First-principles data

Task: estimate the r²SCAN result for the point defect Cu_Zn (site 6 of 7) in ordered Cd0.125Zn0.875Te [Cm] (site fraction 1/21).
Answer: cell parameter a 7.531 Å, b-axis length 4.349 Å, length of lattice vector c 28.61 Å, average distance from the impurity site to the 4 nearest atoms 2.585 Å and atomic volume change ΔΩ/Ω0 -0.638 %

Q: What does r²SCAN give for the point defect Se_Cl in FrCdCl3 [P63/mmc] (site fraction 1/18)?
A: The cell parameter a is 7.500 Å, the length of lattice vector c is 6.525 Å, the average distance from the impurity site to the 2 nearest atoms is 2.715 Å and the atomic volume change ΔΩ/Ω0 is 1.078 %.

Task: estimate the r²SCAN result for the point defect Al_Ge in CaYPd5Ge2 [P4/mmm] (site fraction 1/8).
Answer: cell parameter a 4.243 Å, length of lattice vector c 8.898 Å, average distance from the impurity site to the 5 nearest atoms 2.419 Å and atomic volume change ΔΩ/Ω0 0.197 %

Task: estimate the GGA-PBEsol result for Co2FeNi6 [P-1].
Answer: cell parameter a 3.455 Å, b-axis length 4.273 Å, length of lattice vector c 7.347 Å, mass density 9.259 g/cm3, ⟨dNN⟩ 2.437 Å and mean interatomic distance between iron and its 12 nearest neighbouring atoms 2.457 Å

Task: estimate the r²SCAN result for CaHgO2 [P63/mmc].
Answer: cell parameter a 3.575 Å, length of lattice vector c 12.47 Å, mass density 6.564 g/cm3, ⟨dNN⟩ 2.065 Å and minimum distance between any two atoms 1.966 Å

Q: What does r²SCAN give for the point defect Cl_O (3-fold site) in InMn2GaO6 [R3] (site fraction 1/24)?
A: The cell parameter a is 5.183 Å, the length of lattice vector c is 14.19 Å, the average distance from the impurity site to the 3 nearest atoms is 2.332 Å and the atomic volume change ΔΩ/Ω0 is 3.794 %.

Task: estimate the r²SCAN result for the point defect Ta_Nb in NbPt5Pd2 [I4/mmm] (site fraction 1/5).
Answer: cell parameter a 3.971 Å, length of lattice vector c 15.64 Å, average distance from the impurity site to the 12 nearest atoms 2.766 Å and atomic volume change ΔΩ/Ω0 -0.010 %

Task: estimate the HSE result for LuTaO4 [P2/c].
Answer: cell parameter a 5.021 Å, b-axis length 5.682 Å and length of lattice vector c 5.224 Å
When it is measured, a = 5.237, b = 5.424, c = 5.058 Å (M'-type fergusonite, P2/a, ceramic, P2/a setting, powder XRD, on the paper's own axes).

Q: What does r²SCAN give for the point defect Br_P in chalcopyrite ZnGeP2 (site fraction 1/16)?
A: The cell parameter a is 5.455 Å, the length of lattice vector c is 10.93 Å, the average distance from the impurity site to the 4 nearest atoms is 2.661 Å and the atomic volume change ΔΩ/Ω0 is 2.075 %.

Q: What does GGA-PBEsol give for GdAgCu4 [F-43m]?
A: The cell parameter a is 7.053 Å.
In the lab, it shows a = 7.163 Å (AuBe5 type, powder, X-ray diffraction).

Q: What does r²SCAN give for the point defect Ni_Pd (site 2 of 2) in Ca2Pd [P31m] (site fraction 1/9)?
A: The cell parameter a is 7.928 Å, the length of lattice vector c is 4.425 Å, the average distance from the impurity site to the 9 nearest atoms is 3.153 Å and the atomic volume change ΔΩ/Ω0 is -0.462 %.

Task: estimate the r2SCAN+D3(BJ) result for the point defect Bi_Nb in HfNbTe4 [P-3m1] (site fraction 1/4).
Answer: cell parameter a 3.947 Å, length of lattice vector c 13.42 Å, average distance from the impurity site to the 6 nearest atoms 3.007 Å and atomic volume change ΔΩ/Ω0 5.192 %

Task: estimate the HSE result for InGaAl3Sb5 [Imm2].
Answer: cell parameter a 4.411 Å, b-axis length 4.411 Å, length of lattice vector c 31.18 Å, mass density 4.786 g/cm3, ⟨dNN⟩ 2.688 Å and minimum distance between any two atoms 2.672 Å

Q: What does HSE give for PbCd3Se2Te2 [Pmm2]?
A: The cell parameter a is 4.517 Å, the b-axis length is 4.632 Å, the length of lattice vector c is 13.28 Å, the mass density is 5.720 g/cm3, the ⟨dNN⟩ is 2.762 Å and the mean interatomic distance between tellurium and its 4 nearest neighbouring atoms is 2.902 Å.

Q: What does GGA-PBEsol give for a (100) film of MgMnGe (about 8 Å thick)?
A: The cell parameter a is 3.829 Å, the b-axis length is 6.452 Å, the ⟨dNN⟩ is 2.527 Å and the distance between the outermost atomic planes is 6.019 Å.

Task: estimate the r²SCAN result for the point defect Ni_Rh (site 2 of 2) in Rh3In [I4/mmm] (doped with 6.67% nickel).
Answer: cell parameter a 3.936 Å, length of lattice vector c 7.709 Å, average distance from the impurity site to the 12 nearest atoms 2.743 Å and atomic volume change ΔΩ/Ω0 -0.896 %

Q: What does r²SCAN give for WPd4 [I4/m]?
A: The cell parameter a is 6.222 Å, the length of lattice vector c is 3.840 Å, the mass density is 13.62 g/cm3, the ⟨dNN⟩ is 2.718 Å and the mean interatomic distance between tungsten and its 12 nearest neighbouring atoms is 2.747 Å.

Q: What does r2SCAN+D3(BJ) give for ZrTaS2Te2 [P3m1]?
A: The cell parameter a is 3.663 Å and the length of lattice vector c is 12.77 Å.

Task: estimate the r²SCAN result for the point defect Pd_Pt (next to 9 Cu and 3 Pt) in PtCu [Pmc21] (site fraction 1/12).
Answer: cell parameter a 3.781 Å, b-axis length 8.029 Å, length of lattice vector c 5.340 Å, average distance from the impurity site to the 12 nearest atoms 2.666 Å and atomic volume change ΔΩ/Ω0 -0.117 %

Q: What does GGA-PBEsol give for SrO2 [Cmcm]?
A: The cell parameter a is 5.158 Å, the b-axis length is 8.150 Å and the length of lattice vector c is 4.859 Å.

Q: What does GGA-PBEsol give for Zr2Ti4CrN7 [I4/mmm] (remark: not the ground state)?
A: The cell parameter a is 3.064 Å and the length of lattice vector c is 29.98 Å.

Q: What does r²SCAN give for Sc10TaGe5 [Amm2] (intermediate pair)?
A: The cell parameter a is 11.78 Å, the b-axis length is 13.92 Å, the length of lattice vector c is 7.972 Å and the shortest Ta···Ta pair distance d_min is 4.183 Å.

Q: What does r²SCAN give for the point defect In_Sn in D019 Ti3Sn [P63/mmc] (site fraction 1/6)?
A: The cell parameter a is 5.890 Å, the length of lattice vector c is 4.753 Å, the average distance from the impurity site to the 12 nearest atoms is 2.942 Å and the atomic volume change ΔΩ/Ω0 is 0.129 %.

Q: What does r²SCAN give for the point defect Fe_Mn (site 2 of 3) in Mn3WO6 [R3] (site fraction 1/12)?
A: The cell parameter a is 5.269 Å, the length of lattice vector c is 14.01 Å, the average distance from the impurity site to the 6 nearest atoms is 2.128 Å and the atomic volume change ΔΩ/Ω0 is -0.706 %.